DFT results

Calculations on orthorhombic BaPbZr2O6 (Amm2, no. 38) with HSEsol yield a calculated electronic band gap of 4.56 eV.
Calculations on NaAgCl2 (P4/mmm) with DFT (PBEsol) yield a low-frequency dielectric constant of 9.6.
With DFT (PBEsol), we obtain for Co3Au (Pm-3m) (+4.5% uniaxial strain along [111]) a volume per atom of 12.5 Å3/atom.
With DFT (r2SCAN), we obtain for monoclinic Ga2HgSn (Cm, no. 8) a volume per atom of 22.5 Å3/atom.
Calculations on tetragonal Li2InCl5 (I4/m, no. 87) with DFT (LDA) yield a formation enthalpy of -1.56 eV atom⁻¹.
Calculations on hexagonal HfC (P63mc, no. 186) with PET-MAD-S 1.6 (machine-learned potential) (remark: doubtful: the cell is unstable against strain in DFT) yield an elastic modulus C44 of 106.2 GPa.
With MACE-MPA-0 (machine-learned potential), we obtain for Nb2CGe MAX phase a formation enthalpy of -0.56 eV atom⁻¹.
With ADP (force field), we obtain for hcp Cu (P63/mmc) (+1.2% biaxial strain in the (11-20) plane) an energy relative to the unstrained structure of 2.042 meV atom⁻¹ and a mean in-plane stress (negative in compression) of 2.321 GPa.
With MACE-MPA-0 (machine-learned potential), we obtain for orthorhombic Nb2O5 (Pmm2, no. 25) a volume per atom of 13.1 Å3/atom. Experimentally, Nb2O5 (C2/c) has a volume of 11.91 Å³/atom (diffraction).
With MEAM (force field), we obtain for orthorhombic MnFe2Co (Pmmm, no. 47) a bulk modulus B of 185 GPa.
Calculations on orthorhombic InCl (Cmcm, no. 63) (+2.4% [010] uniaxial strain, lateral dimensions fixed) with LDA+SOC yield a calculated electronic band gap of 0.86 eV.
With PET-OMat-S (machine-learned potential), we obtain for trigonal Mn3Co6Al2Sb (P-3m1, no. 164) a Hill-averaged shear modulus GH of 100.0 GPa, a VRH-averaged elastic modulus E of 255.2 GPa, an elastic modulus C11 of 344.6 GPa, an elastic modulus C12 of 120.3 GPa, an elastic modulus C13 of 104.7 GPa and an elastic modulus C33 of 357.5 GPa.
Calculations on cubic La3AlB (Pm-3m, no. 221) with PET-OMat-S (machine-learned potential) yield a longitudinal sound velocity vl (polycrystalline) of 3.616 km s⁻¹, a polycrystalline transverse sound velocity of 1.793 km s⁻¹ and a ΘD (elastic) of 193.8 K.
With DFT (LDA), we obtain for tetragonal CrN (I4/mmm, no. 139) (+2.4% (001) biaxial strain, out-of-plane dimension fixed) an average nearest-neighbor distance ⟨dNN⟩ of 2.005 Å, a shortest N nearest-neighbour distance of 2.005 Å and a maximum first-shell N–neighbour separation r_max of 2.059 Å.
Calculations on trigonal Zn2SSe (P3m1, no. 156) (+1.5% uniaxial strain parallel to [11-20]) with rSCAN yield an energy relative to the unstrained structure of 1.137 meV atom⁻¹ and a σ (uniaxial, tension positive) of 1.314 GPa.
Calculations on cubic Mg2LiPd (Fm-3m, no. 225) with PET-OMat-S (machine-learned potential) yield a volume per atom of 17.1 Å3/atom.
With DFT (PBE), we obtain for ScAs (Fm-3m) (on the lattice of HoAs) (remark: without LO-TO splitting) an ω_max(Γ) of 142 cm⁻¹.
Calculations on Cd3In2SiO8 (Cm) with WC (remark: doubtful: the gap is so narrow that the bands may be crossed or inverted) yield a calculated Eg (direct) of 0.183 eV.
With DFT (PBEsol), we obtain for rhombohedral V2Te3 (R-3, no. 148) a net spin moment of 0.79 μB/atom.
Calculations on cubic Fe7Co (Im-3m, no. 229) with DFT (r2SCAN) (remark: doubtful: it includes the strain energy of another functional's geometry) yield a formation enthalpy of -0.04 eV atom⁻¹.
Calculations on monoclinic Na2Sb2TeSe3 (Pm, no. 6) with PBE+D3(BJ) yield a volume per atom of 26.8 Å3/atom.
Calculations on CaZrCo4Si4 (C2/m) (-2.25% uniaxial strain along [010], other dimensions held) with DFT (LDA) (remark: doubtful: the average over energy may be far from the value at the Fermi level itself, and can even change the other way) yield a near-Fermi-level density of states (DOS, window half-width ≈ 0.2 eV) of 0.540 states/eV per atom.
Calculations on trigonal PbTiCSn (P3m1, no. 156) (P = 8 GPa) with rev-vdW-DF2 yield a volume per atom of 19.5 Å3/atom.
Calculations on wurtzite BP (P63mc) (+1% biaxial strain in the (0001) plane) with SCAN yield a volume per atom of 11.8 Å3/atom. As measured, unstrained BP (F-43m) has a volume of 11.77 Å³/atom (diffraction).